Computed values

| crystal | space group | system | theory | V/N [Å³ per atom] | measured |
|---|---|---|---|---|---|
| zinc monoxide (ZnO) | P63/mmc, hexagonal | - | DFT (LDA) | 13 | ZnO (P63mc): volume = 11.90 Å³/atom (298 K, diffraction) |
| Ga2CuInO4 | P-6m2, hexagonal | -0.8% biaxial strain in the (10-10) plane | DFT-PBE | 12 | - |
| CdRbSb | P4/nmm, tetragonal | +1.2% biaxial strain in the (001) plane | DFT-r2SCAN | 35 | - |
| Ti2GeO6 | C222, orthorhombic | -1.2% uniaxial strain along [100] | DFT-PBEsol | 19 | - |
| zinc-blende CdS | F-43m | - | PBE+D3(BJ) | 25 | volume = 24.81 Å³/atom (diffraction) |
| NbV2TiO8 | Cmmm, orthorhombic | -0.5% biaxial strain in the (001) plane | PET-OMat-S (machine-learned potential) | 11 | - |
| Cd4SeTe3 | P3m1, trigonal | +2% biaxial strain in the (0001) plane | MACE-MPA-0 (machine-learned potential) | 36 | - |
| Ti3HfO8 | C222, orthorhombic | +1.5% biaxial strain in the (100) plane | DFT-PBEsol | 12 | - |
| Ag2HgI4 | I-4 | - | DFT-PBE | 40 | volume = 36.01 Å³/atom (diffraction) |
| diamond cubic elemental silicon | - | - | PET-OMAD-S (machine-learned potential) | 20 | volume = 20.02 Å³/atom (298 K, diffraction) |
| 4H-carborundum | P63mc, hexagonal | +1% biaxial strain in the (0001) plane | DFT-PBE | 11 | unstrained SiC (R3m): volume = 10.33 Å³/atom (diffraction) |
| AuLuK2I6 | Fm-3m, cubic | - | PET-OMat-S (machine-learned potential) | 43 | - |
| Ta2LiKO6 | R32, rhombohedral | at 8 GPa | SevenNet-0 (machine-learned potential) | 12 | - |
| VWCN | Pmm2, orthorhombic | at 4 GPa | PET-MAD-S 1.6 (machine-learned potential) | 9 | - |
| MoWO6 | Pmm2, orthorhombic | +1.5% uniaxial strain along [100] | DFT-PBE | 15 | - |
| MoTiCN | Cm, monoclinic | -1.2% biaxial strain in the (001) plane | DFT (LDA) | 10 | - |
| cubic stannous telluride | - | - | PBE+SOC | 33 | volume = 31.55 Å³/atom (diffraction) |
| TaK2AsO6 | Fm-3m, cubic | - | DFT-PBE | 12 | - |
| Ni4LaCsAs4 | C2/m, monoclinic | - | DFT (LDA) | 18 | - |
| rhombohedral bismuth iron oxide | - | - | SevenNet-l3i5 (machine-learned potential) | 13 | volume = 12.36 Å³/atom (296 K, diffraction) |
| TiO2 | P6222 | - | DFT-PBEsol | 20 | TiO2 (P42/mnm): volume = 10.39 Å³/atom (300 K, diffraction) |
| Ag2MgSiSe4 | I-4, tetragonal | - | DFT-PBEsol | 25 | - |
| CaMgGe | F-43m | -3% biaxial strain in the (111) plane | SevenNet-0 (machine-learned potential) | 25 | - |
| Al4GaInN6 | Cm, monoclinic | -1.6% biaxial strain in the (100) plane | DFT-PBEsol | 11 | - |